Boltzmann equation in PET-MAD, on a structure that the potential relaxed and DFT didn't gives potassium metaantimonate (space group R3̄) (temperature: 300) a Tr(κ_L)/3 at 300 K (BTE, ML interatomic potential) of 6.22 W/mK, a lattice thermal conductivity along the most conductive direction at 300 K from the Boltzmann transport equation with a machine-learned potential of 7.85 W/mK, a smallest principal value of the MLIP-based BTE lattice thermal conductivity tensor at 300 K of 2.95 W/mK, a ratio of maximum to minimum directional lattice thermal conductivity at 300 K from the Boltzmann transport equation with a machine learning interatomic potential of 2.66, an average isotopically pure lattice thermal conductivity at 300 K (BTE, machine-learning potential) of 6.25 W/mK and an avg. phonon linewidth/frequency (300 K, BTE, ML potential) of 1.7 %.
Boltzmann equation in PET-MAD, on a structure that the potential relaxed and DFT didn't gives PbSr₆SI₁₂ (space group R3̄) (temperature: 300) a Tr(κ_L)/3 at 300 K (BTE, ML interatomic potential) of 0.42 W/mK, a lattice thermal conductivity along the most conductive direction at 300 K from the Boltzmann transport equation with a machine-learned potential of 0.50 W/mK, a smallest principal value of the MLIP-based BTE lattice thermal conductivity tensor at 300 K of 0.38 W/mK, a ratio of maximum to minimum directional lattice thermal conductivity at 300 K from the Boltzmann transport equation with a machine learning interatomic potential of 1.31, an average isotopically pure lattice thermal conductivity at 300 K (BTE, machine-learning potential) of 0.42 W/mK and an avg. phonon linewidth/frequency (300 K, BTE, ML potential) of 4.7 %.
Boltzmann equation in PET-MAD, on a structure that the potential relaxed and DFT didn't predicts that HfHgO₃ (space group R3̄c) (temperature: 300) has a Tr(κ_L)/3 at 300 K (BTE, ML interatomic potential) of 6.46 W/mK, a lattice thermal conductivity along the most conductive direction at 300 K from the Boltzmann transport equation with a machine-learned potential of 6.49 W/mK, a smallest principal value of the MLIP-based BTE lattice thermal conductivity tensor at 300 K of 6.45 W/mK, a ratio of maximum to minimum directional lattice thermal conductivity at 300 K from the Boltzmann transport equation with a machine learning interatomic potential of 1.01, an average isotopically pure lattice thermal conductivity at 300 K (BTE, machine-learning potential) of 6.48 W/mK and an avg. phonon linewidth/frequency (300 K, BTE, ML potential) of 2.5 %.
Boltzmann equation in PET-MAD (on a structure that the potential relaxed and DFT didn't) gives ZrSrAs₂O₈ (space group I4̄) (temperature: 300) a Tr(κ_L)/3 at 300 K (BTE, ML interatomic potential) of 4.90 W/mK, a lattice thermal conductivity along the most conductive direction at 300 K from the Boltzmann transport equation with a machine-learned potential of 5.70 W/mK, a smallest principal value of the MLIP-based BTE lattice thermal conductivity tensor at 300 K of 3.40 W/mK, a ratio of maximum to minimum directional lattice thermal conductivity at 300 K from the Boltzmann transport equation with a machine learning interatomic potential of 1.69, an average isotopically pure lattice thermal conductivity at 300 K (BTE, machine-learning potential) of 4.90 W/mK and an avg. phonon linewidth/frequency (300 K, BTE, ML potential) of 1.6 %.
Boltzmann equation in PET-MAD, on a structure that the potential relaxed and DFT didn't gives ThSrN₂ (space group R3̄m) (temperature: 300) a Tr(κ_L)/3 at 300 K (BTE, ML interatomic potential) of 6.58 W/mK, a lattice thermal conductivity along the most conductive direction at 300 K from the Boltzmann transport equation with a machine-learned potential of 7.58 W/mK, a smallest principal value of the MLIP-based BTE lattice thermal conductivity tensor at 300 K of 4.57 W/mK, a ratio of maximum to minimum directional lattice thermal conductivity at 300 K from the Boltzmann transport equation with a machine learning interatomic potential of 1.66, an average isotopically pure lattice thermal conductivity at 300 K (BTE, machine-learning potential) of 6.59 W/mK and an avg. phonon linewidth/frequency (300 K, BTE, ML potential) of 3.4 %.
Boltzmann equation in PET-MAD, on a structure that the potential relaxed and DFT didn't gives HfScF₇ (space group Cmme) (temperature: 300) a Tr(κ_L)/3 at 300 K (BTE, ML interatomic potential) of 4.10 W/mK, a lattice thermal conductivity along the most conductive direction at 300 K from the Boltzmann transport equation with a machine-learned potential of 4.48 W/mK, a smallest principal value of the MLIP-based BTE lattice thermal conductivity tensor at 300 K of 3.89 W/mK, a ratio of maximum to minimum directional lattice thermal conductivity at 300 K from the Boltzmann transport equation with a machine learning interatomic potential of 1.15, an average isotopically pure lattice thermal conductivity at 300 K (BTE, machine-learning potential) of 4.10 W/mK and an avg. phonon linewidth/frequency (300 K, BTE, ML potential) of 4.5 %.
Boltzmann equation in PET-MAD, on a structure that the potential relaxed and DFT didn't gives tetragonal zircon bismuth vanadate (temperature: 300) a Tr(κ_L)/3 at 300 K (BTE, ML interatomic potential) of 2.11 W/mK, a lattice thermal conductivity along the most conductive direction at 300 K from the Boltzmann transport equation with a machine-learned potential of 3.18 W/mK, a smallest principal value of the MLIP-based BTE lattice thermal conductivity tensor at 300 K of 1.58 W/mK, a ratio of maximum to minimum directional lattice thermal conductivity at 300 K from the Boltzmann transport equation with a machine learning interatomic potential of 2.02, an average isotopically pure lattice thermal conductivity at 300 K (BTE, machine-learning potential) of 2.11 W/mK and an avg. phonon linewidth/frequency (300 K, BTE, ML potential) of 6.0 %. Measurements on BiVO4 (C2/c) find a thermal conductivity of 1.74 W/(m K) (polycrystal, 96% dense, 295 K, laser flash diffusivity with DSC heat capacity).
Boltzmann equation in PET-MAD (on a structure that the potential relaxed and DFT didn't) predicts that SnMgS₃ (space group C2/m) (temperature: 300) has a Tr(κ_L)/3 at 300 K (BTE, ML interatomic potential) of 1.50 W/mK, a lattice thermal conductivity along the most conductive direction at 300 K from the Boltzmann transport equation with a machine-learned potential of 2.30 W/mK, a smallest principal value of the MLIP-based BTE lattice thermal conductivity tensor at 300 K of 0.70 W/mK, a ratio of maximum to minimum directional lattice thermal conductivity at 300 K from the Boltzmann transport equation with a machine learning interatomic potential of 3.13, an average isotopically pure lattice thermal conductivity at 300 K (BTE, machine-learning potential) of 1.50 W/mK and an avg. phonon linewidth/frequency (300 K, BTE, ML potential) of 5.6 %.
Boltzmann equation in PET-MAD, on a structure that the potential relaxed and DFT didn't gives RuHfTe (space group F4̄3m) (temperature: 300) a Tr(κ_L)/3 at 300 K (BTE, ML interatomic potential) of 11.26 W/mK, a lattice thermal conductivity along the most conductive direction at 300 K from the Boltzmann transport equation with a machine-learned potential of 11.26 W/mK, a smallest principal value of the MLIP-based BTE lattice thermal conductivity tensor at 300 K of 11.26 W/mK, a ratio of maximum to minimum directional lattice thermal conductivity at 300 K from the Boltzmann transport equation with a machine learning interatomic potential of 1.00, an average isotopically pure lattice thermal conductivity at 300 K (BTE, machine-learning potential) of 11.56 W/mK and an avg. phonon linewidth/frequency (300 K, BTE, ML potential) of 0.8 %.
Boltzmann equation in PET-MAD (on a structure that the potential relaxed and DFT didn't) predicts that InNaS₂ (space group R3̄m) (temperature: 300) has a Tr(κ_L)/3 at 300 K (BTE, ML interatomic potential) of 3.00 W/mK, a lattice thermal conductivity along the most conductive direction at 300 K from the Boltzmann transport equation with a machine-learned potential of 3.40 W/mK, a smallest principal value of the MLIP-based BTE lattice thermal conductivity tensor at 300 K of 2.00 W/mK, a ratio of maximum to minimum directional lattice thermal conductivity at 300 K from the Boltzmann transport equation with a machine learning interatomic potential of 1.69, an average isotopically pure lattice thermal conductivity at 300 K (BTE, machine-learning potential) of 3.00 W/mK and an avg. phonon linewidth/frequency (300 K, BTE, ML potential) of 3.7 %.
Boltzmann equation in PET-MAD, on a structure that the potential relaxed and DFT didn't predicts that Ag₂CuRb₃P₂ (space group C2/m) (temperature: 300) has a Tr(κ_L)/3 at 300 K (BTE, ML interatomic potential) of 0.69 W/mK, a lattice thermal conductivity along the most conductive direction at 300 K from the Boltzmann transport equation with a machine-learned potential of 0.75 W/mK, a smallest principal value of the MLIP-based BTE lattice thermal conductivity tensor at 300 K of 0.64 W/mK, a ratio of maximum to minimum directional lattice thermal conductivity at 300 K from the Boltzmann transport equation with a machine learning interatomic potential of 1.17, an average isotopically pure lattice thermal conductivity at 300 K (BTE, machine-learning potential) of 0.69 W/mK and an avg. phonon linewidth/frequency (300 K, BTE, ML potential) of 5.3 %.
Boltzmann equation in PET-MAD, on a structure that the potential relaxed and DFT didn't predicts that LiBiF4 (space group I41/a) (temperature: 300) has a Tr(κ_L)/3 at 300 K (BTE, ML interatomic potential) of 2.15 W/mK, a lattice thermal conductivity along the most conductive direction at 300 K from the Boltzmann transport equation with a machine-learned potential of 2.27 W/mK, a smallest principal value of the MLIP-based BTE lattice thermal conductivity tensor at 300 K of 2.09 W/mK, a ratio of maximum to minimum directional lattice thermal conductivity at 300 K from the Boltzmann transport equation with a machine learning interatomic potential of 1.09, an average isotopically pure lattice thermal conductivity at 300 K (BTE, machine-learning potential) of 2.15 W/mK and an avg. phonon linewidth/frequency (300 K, BTE, ML potential) of 5.9 %.
Boltzmann equation in PET-MAD, on a structure that the potential relaxed and DFT didn't predicts that PtK₂Se₂ (space group Immm) (temperature: 300) has a Tr(κ_L)/3 at 300 K (BTE, ML interatomic potential) of 2.99 W/mK, a lattice thermal conductivity along the most conductive direction at 300 K from the Boltzmann transport equation with a machine-learned potential of 6.25 W/mK, a smallest principal value of the MLIP-based BTE lattice thermal conductivity tensor at 300 K of 1.25 W/mK, a ratio of maximum to minimum directional lattice thermal conductivity at 300 K from the Boltzmann transport equation with a machine learning interatomic potential of 5.01, an average isotopically pure lattice thermal conductivity at 300 K (BTE, machine-learning potential) of 3.02 W/mK and an avg. phonon linewidth/frequency (300 K, BTE, ML potential) of 2.5 %.
Boltzmann equation in PET-MAD, on a structure that the potential relaxed and DFT didn't predicts that InLa₅Te₈ (space group I4̄) (temperature: 300) has a Tr(κ_L)/3 at 300 K (BTE, ML interatomic potential) of 0.75 W/mK, a lattice thermal conductivity along the most conductive direction at 300 K from the Boltzmann transport equation with a machine-learned potential of 0.81 W/mK, a smallest principal value of the MLIP-based BTE lattice thermal conductivity tensor at 300 K of 0.73 W/mK, a ratio of maximum to minimum directional lattice thermal conductivity at 300 K from the Boltzmann transport equation with a machine learning interatomic potential of 1.11, an average isotopically pure lattice thermal conductivity at 300 K (BTE, machine-learning potential) of 0.76 W/mK and an avg. phonon linewidth/frequency (300 K, BTE, ML potential) of 2.2 %.
Boltzmann equation in PET-MAD, on a structure that the potential relaxed and DFT didn't predicts that ordered K₁.₅Na₁.₅As (space group P3̄m1) (temperature: 300) has a Tr(κ_L)/3 at 300 K (BTE, ML interatomic potential) of 0.84 W/mK, a lattice thermal conductivity along the most conductive direction at 300 K from the Boltzmann transport equation with a machine-learned potential of 0.90 W/mK, a smallest principal value of the MLIP-based BTE lattice thermal conductivity tensor at 300 K of 0.72 W/mK, a ratio of maximum to minimum directional lattice thermal conductivity at 300 K from the Boltzmann transport equation with a machine learning interatomic potential of 1.25, an average isotopically pure lattice thermal conductivity at 300 K (BTE, machine-learning potential) of 0.84 W/mK and an avg. phonon linewidth/frequency (300 K, BTE, ML potential) of 5.1 %.
Boltzmann equation in PET-OMat (on a structure that the potential relaxed and DFT didn't) gives LiCu2VS4 (space group I-4) (temperature: 300) a Tr(κ_L)/3 at 300 K (BTE, ML interatomic potential) of 3.80 W/mK, a lattice thermal conductivity along the most conductive direction at 300 K from the Boltzmann transport equation with a machine-learned potential of 5.20 W/mK, a smallest principal value of the MLIP-based BTE lattice thermal conductivity tensor at 300 K of 1.00 W/mK, a ratio of maximum to minimum directional lattice thermal conductivity at 300 K from the Boltzmann transport equation with a machine learning interatomic potential of 5.36, an average isotopically pure lattice thermal conductivity at 300 K (BTE, machine-learning potential) of 3.80 W/mK and an avg. phonon linewidth/frequency (300 K, BTE, ML potential) of 3.5 %.
Boltzmann equation in PET-MAD, on a structure that the potential relaxed and DFT didn't predicts that AgRb₂Sb (space group Cmcm) (temperature: 300) has a Tr(κ_L)/3 at 300 K (BTE, ML interatomic potential) of 0.62 W/mK, a lattice thermal conductivity along the most conductive direction at 300 K from the Boltzmann transport equation with a machine-learned potential of 0.70 W/mK, a smallest principal value of the MLIP-based BTE lattice thermal conductivity tensor at 300 K of 0.49 W/mK, a ratio of maximum to minimum directional lattice thermal conductivity at 300 K from the Boltzmann transport equation with a machine learning interatomic potential of 1.41, an average isotopically pure lattice thermal conductivity at 300 K (BTE, machine-learning potential) of 0.62 W/mK and an avg. phonon linewidth/frequency (300 K, BTE, ML potential) of 7.2 %.
Boltzmann equation in PET-MAD, on a structure that the potential relaxed and DFT didn't predicts that HgLa₂S₂Br₄ (space group P1̄) (temperature: 300) has a Tr(κ_L)/3 at 300 K (BTE, ML interatomic potential) of 0.98 W/mK, a lattice thermal conductivity along the most conductive direction at 300 K from the Boltzmann transport equation with a machine-learned potential of 1.46 W/mK, a smallest principal value of the MLIP-based BTE lattice thermal conductivity tensor at 300 K of 0.62 W/mK, a ratio of maximum to minimum directional lattice thermal conductivity at 300 K from the Boltzmann transport equation with a machine learning interatomic potential of 2.33, an average isotopically pure lattice thermal conductivity at 300 K (BTE, machine-learning potential) of 0.98 W/mK and an avg. phonon linewidth/frequency (300 K, BTE, ML potential) of 4.1 %.
Boltzmann equation in PET-MAD, on a structure that the potential relaxed and DFT didn't gives BePdS2 (space group P42/mmc) (temperature: 300) a Tr(κ_L)/3 at 300 K (BTE, ML interatomic potential) of 45.34 W/mK, a lattice thermal conductivity along the most conductive direction at 300 K from the Boltzmann transport equation with a machine-learned potential of 55.58 W/mK, a smallest principal value of the MLIP-based BTE lattice thermal conductivity tensor at 300 K of 24.86 W/mK, a ratio of maximum to minimum directional lattice thermal conductivity at 300 K from the Boltzmann transport equation with a machine learning interatomic potential of 2.24, an average isotopically pure lattice thermal conductivity at 300 K (BTE, machine-learning potential) of 50.38 W/mK and an avg. phonon linewidth/frequency (300 K, BTE, ML potential) of 0.5 %.
Boltzmann equation in PET-MAD, on a structure that the potential relaxed and DFT didn't predicts that lithium hexafluorohafnate (space group P4₂/mnm) (temperature: 300) has a Tr(κ_L)/3 at 300 K (BTE, ML interatomic potential) of 1.96 W/mK, a lattice thermal conductivity along the most conductive direction at 300 K from the Boltzmann transport equation with a machine-learned potential of 2.17 W/mK, a smallest principal value of the MLIP-based BTE lattice thermal conductivity tensor at 300 K of 1.54 W/mK, a ratio of maximum to minimum directional lattice thermal conductivity at 300 K from the Boltzmann transport equation with a machine learning interatomic potential of 1.41, an average isotopically pure lattice thermal conductivity at 300 K (BTE, machine-learning potential) of 1.96 W/mK and an avg. phonon linewidth/frequency (300 K, BTE, ML potential) of 7.9 %.
Boltzmann equation in PET-OMat, on a structure that the potential relaxed and DFT didn't gives UCs₄O₅ (space group I4/m) (temperature: 300) a Tr(κ_L)/3 at 300 K (BTE, ML interatomic potential) of 1.01 W/mK, a lattice thermal conductivity along the most conductive direction at 300 K from the Boltzmann transport equation with a machine-learned potential of 1.77 W/mK, a smallest principal value of the MLIP-based BTE lattice thermal conductivity tensor at 300 K of 0.63 W/mK, a ratio of maximum to minimum directional lattice thermal conductivity at 300 K from the Boltzmann transport equation with a machine learning interatomic potential of 2.79, an average isotopically pure lattice thermal conductivity at 300 K (BTE, machine-learning potential) of 1.01 W/mK and an avg. phonon linewidth/frequency (300 K, BTE, ML potential) of 5.4 %.
Boltzmann equation in PET-OMAD (on a structure that the potential relaxed and DFT didn't) gives GaScS₃ (space group Pmn2₁) (temperature: 300) a Tr(κ_L)/3 at 300 K (BTE, ML interatomic potential) of 6.40 W/mK, a lattice thermal conductivity along the most conductive direction at 300 K from the Boltzmann transport equation with a machine-learned potential of 10.40 W/mK, a smallest principal value of the MLIP-based BTE lattice thermal conductivity tensor at 300 K of 2.90 W/mK, a ratio of maximum to minimum directional lattice thermal conductivity at 300 K from the Boltzmann transport equation with a machine learning interatomic potential of 3.52, an average isotopically pure lattice thermal conductivity at 300 K (BTE, machine-learning potential) of 6.50 W/mK and an avg. phonon linewidth/frequency (300 K, BTE, ML potential) of 1.3 %.
Boltzmann equation in PET-MAD, on a structure that the potential relaxed and DFT didn't gives LiSi₂O₃N (space group Pca2₁) (temperature: 300) a Tr(κ_L)/3 at 300 K (BTE, ML interatomic potential) of 16.86 W/mK, an average isotopically pure lattice thermal conductivity at 300 K (BTE, machine-learning potential) of 17.07 W/mK, an avg. phonon linewidth/frequency (300 K, BTE, ML potential) of 0.7 %, a MLIP-BTE fraction of phonon thermal conductivity arising from intermode tunneling at 300 K of 3 %, a proportion of heat-carrying phonon scattering due to 4-phonon interactions at 300 K (Peierls-Boltzmann equation, machine-learning force field) of 5 % and a phonon MFP at 50% of cumulative κ_L at 300 K from the Boltzmann transport equation with an MLIP of 73.0 nm.
Boltzmann equation in PET-MAD, on a structure that the potential relaxed and DFT didn't gives BePdF4 (space group I-4) (temperature: 300) a Tr(κ_L)/3 at 300 K (BTE, ML interatomic potential) of 9.41 W/mK, a lattice thermal conductivity along the most conductive direction at 300 K from the Boltzmann transport equation with a machine-learned potential of 12.25 W/mK, a smallest principal value of the MLIP-based BTE lattice thermal conductivity tensor at 300 K of 3.74 W/mK, a ratio of maximum to minimum directional lattice thermal conductivity at 300 K from the Boltzmann transport equation with a machine learning interatomic potential of 3.28, an average isotopically pure lattice thermal conductivity at 300 K (BTE, machine-learning potential) of 9.52 W/mK and an avg. phonon linewidth/frequency (300 K, BTE, ML potential) of 1.6 %.
Boltzmann equation in PET-MAD, on a structure that the potential relaxed and DFT didn't gives Hf₂PtSe₆ (space group P3̄m1) (temperature: 300) a Tr(κ_L)/3 at 300 K (BTE, ML interatomic potential) of 10.24 W/mK, a lattice thermal conductivity along the most conductive direction at 300 K from the Boltzmann transport equation with a machine-learned potential of 15.13 W/mK, a smallest principal value of the MLIP-based BTE lattice thermal conductivity tensor at 300 K of 0.46 W/mK, a ratio of maximum to minimum directional lattice thermal conductivity at 300 K from the Boltzmann transport equation with a machine learning interatomic potential of 32.79, an average isotopically pure lattice thermal conductivity at 300 K (BTE, machine-learning potential) of 10.53 W/mK and an avg. phonon linewidth/frequency (300 K, BTE, ML potential) of 2.1 %.
Boltzmann equation in PET-MAD, on a structure that the potential relaxed and DFT didn't predicts that Cu₂AgAsSe₄ (space group Pmn2₁) (temperature: 300) has a Tr(κ_L)/3 at 300 K (BTE, ML interatomic potential) of 1.08 W/mK, a lattice thermal conductivity along the most conductive direction at 300 K from the Boltzmann transport equation with a machine-learned potential of 1.18 W/mK, a smallest principal value of the MLIP-based BTE lattice thermal conductivity tensor at 300 K of 0.93 W/mK, a ratio of maximum to minimum directional lattice thermal conductivity at 300 K from the Boltzmann transport equation with a machine learning interatomic potential of 1.27, an average isotopically pure lattice thermal conductivity at 300 K (BTE, machine-learning potential) of 1.08 W/mK and an avg. phonon linewidth/frequency (300 K, BTE, ML potential) of 5.1 %.
Boltzmann equation in PET-MAD, on a structure that the potential relaxed and DFT didn't predicts that Ga₂BaSe₂S₂ (space group Cccm) (temperature: 300) has a Tr(κ_L)/3 at 300 K (BTE, ML interatomic potential) of 2.43 W/mK, a lattice thermal conductivity along the most conductive direction at 300 K from the Boltzmann transport equation with a machine-learned potential of 3.70 W/mK, a smallest principal value of the MLIP-based BTE lattice thermal conductivity tensor at 300 K of 1.65 W/mK, a ratio of maximum to minimum directional lattice thermal conductivity at 300 K from the Boltzmann transport equation with a machine learning interatomic potential of 2.25, an average isotopically pure lattice thermal conductivity at 300 K (BTE, machine-learning potential) of 2.47 W/mK and an avg. phonon linewidth/frequency (300 K, BTE, ML potential) of 2.2 %.
Boltzmann equation in PET-MAD, on a structure that the potential relaxed and DFT didn't predicts that ordered Hf₀.₅Zr₀.₅Se₂ (space group P3̄m1) (temperature: 300) has a Tr(κ_L)/3 at 300 K (BTE, ML interatomic potential) of 6.47 W/mK, a lattice thermal conductivity along the most conductive direction at 300 K from the Boltzmann transport equation with a machine-learned potential of 9.46 W/mK, a smallest principal value of the MLIP-based BTE lattice thermal conductivity tensor at 300 K of 0.49 W/mK, a ratio of maximum to minimum directional lattice thermal conductivity at 300 K from the Boltzmann transport equation with a machine learning interatomic potential of 19.17, an average isotopically pure lattice thermal conductivity at 300 K (BTE, machine-learning potential) of 6.55 W/mK and an avg. phonon linewidth/frequency (300 K, BTE, ML potential) of 2.7 %.
Boltzmann equation in PET-MAD, on a structure that the potential relaxed and DFT didn't gives ThLi₂K₃P₃ (space group C2/m) (temperature: 300) a Tr(κ_L)/3 at 300 K (BTE, ML interatomic potential) of 0.60 W/mK, a lattice thermal conductivity along the most conductive direction at 300 K from the Boltzmann transport equation with a machine-learned potential of 0.73 W/mK, a smallest principal value of the MLIP-based BTE lattice thermal conductivity tensor at 300 K of 0.54 W/mK, a ratio of maximum to minimum directional lattice thermal conductivity at 300 K from the Boltzmann transport equation with a machine learning interatomic potential of 1.35, an average isotopically pure lattice thermal conductivity at 300 K (BTE, machine-learning potential) of 0.60 W/mK and an avg. phonon linewidth/frequency (300 K, BTE, ML potential) of 7.1 %.
Boltzmann equation in PET-MAD (on a structure that the potential relaxed and DFT didn't) predicts that La2ThO4Te (space group P4/mmm) (temperature: 300) has a Tr(κ_L)/3 at 300 K (BTE, ML interatomic potential) of 6.80 W/mK, a lattice thermal conductivity along the most conductive direction at 300 K from the Boltzmann transport equation with a machine-learned potential of 8.90 W/mK, a smallest principal value of the MLIP-based BTE lattice thermal conductivity tensor at 300 K of 2.80 W/mK, a ratio of maximum to minimum directional lattice thermal conductivity at 300 K from the Boltzmann transport equation with a machine learning interatomic potential of 3.21, an average isotopically pure lattice thermal conductivity at 300 K (BTE, machine-learning potential) of 6.90 W/mK and an avg. phonon linewidth/frequency (300 K, BTE, ML potential) of 1.9 %.
Boltzmann equation in PET-MAD, on a structure that the potential relaxed and DFT didn't gives BaCs₂P₆ (space group P6/mmm) (temperature: 300) a Tr(κ_L)/3 at 300 K (BTE, ML interatomic potential) of 0.87 W/mK, a lattice thermal conductivity along the most conductive direction at 300 K from the Boltzmann transport equation with a machine-learned potential of 1.43 W/mK, a smallest principal value of the MLIP-based BTE lattice thermal conductivity tensor at 300 K of 0.60 W/mK, a ratio of maximum to minimum directional lattice thermal conductivity at 300 K from the Boltzmann transport equation with a machine learning interatomic potential of 2.41, an average isotopically pure lattice thermal conductivity at 300 K (BTE, machine-learning potential) of 0.88 W/mK and an avg. phonon linewidth/frequency (300 K, BTE, ML potential) of 6.5 %.
Boltzmann equation in PET-MAD, on a structure that the potential relaxed and DFT didn't gives PbSeO4 (space group I41/a) (temperature: 300) a Tr(κ_L)/3 at 300 K (BTE, ML interatomic potential) of 1.40 W/mK, a lattice thermal conductivity along the most conductive direction at 300 K from the Boltzmann transport equation with a machine-learned potential of 1.60 W/mK, a smallest principal value of the MLIP-based BTE lattice thermal conductivity tensor at 300 K of 1.00 W/mK, a ratio of maximum to minimum directional lattice thermal conductivity at 300 K from the Boltzmann transport equation with a machine learning interatomic potential of 1.60, an average isotopically pure lattice thermal conductivity at 300 K (BTE, machine-learning potential) of 1.41 W/mK and an avg. phonon linewidth/frequency (300 K, BTE, ML potential) of 3.5 %.